SnSi₂O₆ (space group C222) / PBEsol / calculated Eg^dir 3.090 eV
Ge3STe2 (space group P-3m1) / WC / calculated Eg^dir 0.212 eV
Cs4Au6S5 (space group P31m), +1.5% uniaxial strain along [0001] / HSE06@PBE / calculated Eg^dir 3.165 eV
ordered Mg₀.₅Cd₀.₅S₀.₅Se₀.₅ (space group P3m1) / GW (G0W0@PBEsol) / calculated Eg^dir 2.823 eV
Al3BAs4 (space group P-43m) / GW (G0W0@PBE) / calculated Eg^dir 1.685 eV
TaNbO₅ (space group P2/m) / PBEsol+U / calculated Eg^dir 1.665 eV
Ge₃N₄ (space group I4̄3d) / WC / calculated Eg^dir 1.690 eV
ordered Mo₀.₂₅W₀.₇₅S₂, nanosheet / HSEsol / calculated Eg^dir 2.377 eV
R-Nb2O5 (space group C2/m), +1% biaxial strain in the (001) plane / HSE06@PBE (remark: doubtful: the result may owe much to the strain of another method's geometry) / calculated Eg^dir 4.889 eV; vs observed: unstrained Nb2O5 (orthorhombic T-phase, Pbam): band gap = 3.42 eV (powder, UV-vis spectroscopy)
Pb₃HfTi₂O₉ (space group P4/mmm) / B3LYP / calculated Eg^dir 3.250 eV
Y₂ReO₅ (space group P4/n) / HSE06 / calculated Eg^dir 1.976 eV
RbNbO₃ (space group Pm), at the lattice parameters of KNbO₃ / HSE06@PBE / calculated Eg^dir 4.423 eV
LaYO₃ (space group P3m1), under 2.5 GPa / rSCAN / calculated Eg^dir 4.871 eV
pyrochlore Cd₂Sb₂O₇ / HSE06@PBE / calculated Eg^dir 2.245 eV
zinc-blende AlN, at the lattice parameters of GaN / HSE06 / calculated Eg^dir 4.925 eV; vs observed: AlN (F-43m): smallest direct gap = 5.93 eV (film, spectroscopic ellipsometry)
HfGeSi₄N₈ (space group Pm), biaxial ε∥ = +2.4%, (001) plane / GFN1-xTB (tight binding) / calculated Eg^dir 2.161 eV
NaLiTa2O6 (space group R3) / GW (G0W0@PBE) / calculated Eg^dir 4.805 eV
MgInAlO₄ (space group R3m), +1.6% biaxial strain in (0001), no Poisson relaxation / WC / calculated Eg^dir 2.538 eV
MoSSe, sheet, +2% biaxial strain in its plane / HSE06@PBE / calculated Eg^dir 1.793 eV
GeSiO4 (space group Cmmm) / LDA (VWN) / calculated Eg^dir 3.314 eV
RbP₂BiSe₆ (space group P2₁), at the lattice parameters of KP₂BiSe₆ / HSE06@PBE / calculated Eg^dir 2.731 eV
CdPbTe₂ (space group P3m1) / B3LYP / calculated Eg^dir 2.310 eV
ordered Sc₀.₂₅Al₀.₂₅Ga₀.₅N (space group Pm) / GW (G0W0@PBE) / calculated Eg^dir 3.926 eV
ordered Zr₀.₅Ti₀.₅O₂ (space group P4̄m2), under 8 GPa / PBEsol / calculated Eg^dir 2.487 eV; vs observed: Zr0.5Ti0.5O2 (alloy, Pbcn) at ambient pressure: band gap = 3.65 eV (diffuse reflectance at room temperature)